Mn(NH3)2I2 [C2/m, No. 12]
functional: r2SCAN+U+rVV10 shifted to the HSE06 gap
refractive index n at 6° from [100] (λ = 589 nm): 1.85
index of refraction for b-polarized light (589 nm): 1.97
refractive index at 589 nm nearly normal to the ab plane: 1.99

Ni6Cu5As [Immm, No. 71]
functional: r2SCAN
V/N: 11 Å³ per atom

SbSeS5 [P1, No. 1]
functional: r2SCAN+rVV10
electron effective mass m* (in-plane): 0.83 m_e
electron density-of-states effective mass: 2.0 m_e
N_C (300 K): 7.3e+19 per cm³
gap to the next-higher conduction band: 0.34 eV
effective mass of holes: 3.0 m_e
m_h* (∥ layers): 2.8 m_e

SrB2Se6 [Cmce, No. 64]
functional: r2SCAN+rVV10
modulus of rigidity (G): 11.4 GPa
tensile modulus: 30.3 GPa
Poisson ratio: 0.33
crystal density: 4.41 g/cc
inverse volume compressibility: 26.8 GPa
elastic anisotropy index Aᵁ: 3.2

BaSrCoF6 [P-31c, No. 163]
functional: r2SCAN+U
principal EFG component V_zz at the F site: 4.65 ×10²¹ V/m²
F quadrupolar asymmetry parameter η_Q: 0.21

Zr6Rh5Cu [Immm, No. 71]
functional: r2SCAN
number of electrons in occupied 4d states per Zr atom: 2.9
band center ε_4d − E_F of occupied Zr states: -2.85 eV
number of electrons in occupied 4d states per Rh atom: 8.3
band center ε_4d − E_F of occupied Rh states: -3.26 eV
number of electrons in occupied 3d states per Cu atom: 9.7
band center ε_3d − E_F of occupied Cu states: -3.47 eV

19H-SiC [P3m1, No. 156]
functional: r2SCAN
E_hull: 0.0 meV/atom
atomization energy per atom: 6.44 eV/atom
crystal density: 3.22 g/cc
measured: SiC (phase not stated): density 3.2 g/cm³ (fibre); SiC (β, F-43m): cohesive energy 1227 kJ/mol (0 K, from formation enthalpies)

La2IrSi2 [C2/m]
functional: r2SCAN
ΔH_f: -0.9 eV/atom

Ti4Ru5Al [P4/mmm, No. 123]
functional: r2SCAN
optical absorption per unit volume of a small spherical particle in water between 400 and 700 nm: 6.5 μm²/μm³
optical absorption per unit volume of a small spherical particle in water between 700 and 1350 nm: 2.6 μm²/μm³

Hf3Rh2C2 [I4/mmm, No. 139]
functional: r2SCAN
N(E_F) including spin-orbit coupling: 0.19 per eV per atom
atomization energy per atom with SOC: 7.23 eV/atom

ScRhCu2 [I4/mmm, No. 139]
functional: r2SCAN
spectral reflectance R(λ) at 450 nm: 49 %
spectral reflectance R(λ) at 550 nm: 48 %
spectral reflectance R(λ) at 633 nm: 48 %
spectral reflectance R(λ) at 650 nm: 47 %

Ag2PdCl6 [Pnnm, No. 58]
functional: r2SCAN
Pd–Cl nearest-neighbor distance: 2.34 Å
Ag–Cl nearest-neighbor distance: 2.61 Å

HfS2 [R-3m, No. 166]
functional: r2SCAN+rVV10
electron density-of-states effective mass: 1.8 m_e
N_C (300 K): 6.1e+19 per cm³
gap to the next-higher conduction band: 0.17 eV
effective mass of holes: 0.85 m_e
DOS effective mass m*_DOS (holes): 3.0 m_e
effective density of states at the valence band edge at 300 K: 1.3e+20 per cm³

VFeZn [P3m1, No. 156]
functional: r2SCAN
lightness in the CIE L*a*b* color space: 81
a*: -2
b*: 4
CIELAB chroma C*: 4

La2ScMg [P4/mmm, No. 123]
functional: r2SCAN
optical absorption per unit volume of a small spherical particle in water between 400 and 700 nm: 17 μm²/μm³
optical absorption per unit volume of a small spherical particle in water between 700 and 1350 nm: 4.9 μm²/μm³

CsRbHgF6 [P3m1, No. 156]
functional: r2SCAN
separation of the two highest valence bands in the VBM spin channel: 0.03 eV

Li3MnNp3Se8 [R-3m, No. 166]
functional: r2SCAN
net magnetization: 0.47 T
spin polarization at the Fermi level: 100 %

mullite-type PrMn2O5
functional: r2SCAN+U
Bader volume averaged over Pr sites: 16.2 Å³
Bader volume averaged over Mn sites: 8.0 Å³
Bader volume averaged over O sites: 12.5 Å³

Ni2Sb3 [R-3c, No. 167]
functional: r2SCAN
N(E_F) including spin-orbit coupling: 0.48 per eV per atom

Cs2CdCr4O14·2H2O [P-1, No. 2]
functional: r2SCAN
E_hull: 0.0 meV/atom
atomization energy per atom: 4.34 eV/atom
crystal density: 3.32 g/cc

AuOF [R-3, No. 148]
functional: r2SCAN shifted to the HSE06 gap
index of refraction at 589 nm for light polarized perpendicular to the c-axis: 2.09
index of refraction for c-polarized light (589 nm): 2.11

Y2NiMnO6 [C2/m, No. 12]
functional: HSE06
theoretical energy gap: 2.8 eV
measured: Y2NiMnO6 (monoclinic B-site ordered double perovskite, P21/c): band gap 1.68 eV (ceramic, UV-visible absorption)

Sr3CaHf4O12 [Pm]
functional: r2SCAN
CBM effective mass: 0.72 m_e

RbClO4 [Pnma]
functional: r2SCAN
single-crystal elastic constant C11: 28.5 GPa
single-crystal elastic constant C12: 19.3 GPa
single-crystal elastic constant C13: 8.7 GPa
single-crystal elastic constant C22: 27.0 GPa
single-crystal elastic constant C23: 9.5 GPa
single-crystal elastic constant C33: 35.8 GPa

K2Sn2Se5 [C2/c, No. 15]
functional: r2SCAN+rVV10 shifted to the HSE06 gap
index of refraction for b-polarized light (589 nm): 2.87
refractive index at 589 nm normal to the bc plane: 2.96
index of refraction for c-polarized light (589 nm): 3.45

Ba(OCN)I [Pnma, No. 62]
functional: r2SCAN
average net Bader charge per Ba atom: 1.62 e
average net Bader charge per C atom: 1.99 e
average net Bader charge per O atom: -1.33 e
average net Bader charge per N atom: -1.54 e
average net Bader charge per I atom: -0.74 e

RaCoOsO6 [P312]
functional: r2SCAN+U
largest local spin moment inside an integration sphere: 0.42 μB

Ba3WN4 [Pnma, No. 62]
functional: r2SCAN
E_hull: 28 meV/atom
atomization energy per atom: 5.27 eV/atom
crystal density: 6.81 g/cc
SOC-corrected formation energy: -1.105 eV/atom

Ti5Ge3 [P6_3/mcm, No. 193]
functional: r2SCAN
number of electrons in occupied 3d states per Ti atom: 2.9
band center ε_3d − E_F of occupied Ti states: -1.65 eV
number of electrons in occupied 4s states per Ge atom: 1.4
band center ε_4s − E_F of occupied Ge states: -9.23 eV
number of electrons in occupied 4p states per Ge atom: 3.2
band center ε_4p − E_F of occupied Ge states: -3.16 eV

Mg3Ag4Sn2 [C2/m]
functional: r2SCAN
minimum Ag–Ag interatomic distance: 2.68 Å
Mg–Ag nearest-neighbor distance: 2.70 Å
Ag–Sn nearest-neighbor distance: 2.77 Å

MgRhIn2 [Cmcm]
functional: r2SCAN
dip position in the reflection spectrum: 500 nm
reflectance at the dip minimum: 47 %

Ni2CoCl6 [C2/m, No. 12]
functional: r2SCAN+U+rVV10
principal EFG component V_zz at the Ni site: 0.21 ×10²¹ V/m²
Ni quadrupolar asymmetry parameter η_Q: 0.81
Ni quadrupolar coupling magnitude: 0.813 MHz
highest pure quadrupole resonance frequency of nickel: 0.449 MHz
principal EFG component V_zz at the Co site: 9.34 ×10²¹ V/m²
Co quadrupolar asymmetry parameter η_Q: 0.22